Simulation summary

| crystal | space group | method | ΔEf [eV atom⁻¹] | experiment |
|---|---|---|---|---|
| LiNiO2 | C2/m | r2SCANh | -1.62 | LiNiO2 (R-3m): formation enthalpy = -593.2 kJ/mol (powder, 298 K, high-temperature oxide melt drop solution calorimetry) |
| MgV8O9 | C2/m | r2SCAN | -2.30 | - |
| CsTiF4 | Cmcm | r2SCAN | -3.51 | - |
| Li3NdMg2Pt3 | Amm2 | r2SCAN | -0.69 | - |
| SnSb2Te4 | R-3m | vdW-DF3-opt2 | -0.17 | formation enthalpy = -0.2126 eV/atom (298 K, EMF measurements) |
| ZrNi3 | Pmmn | PBE | -0.44 | - |
| MgIn2S4 | Imma | r2SCAN+rVV10 | -1.05 | - |
| hexagonal WC | - | PBE | -0.15 | formation enthalpy = -40.1 kJ/mol (at 298 K, by combustion calorimetry) |